1. orthorhombic WMo2 in #69: HSEsol+SOC volume 15.3 Å³/atom
2. rhombohedral LaFeO3: DFT-PBEsol (remark: doubtful) volume 11.2 Å³/atom [expt.: LaFeO3 (Pnma): volume = 12.14 Å³/atom (275 K, diffraction)]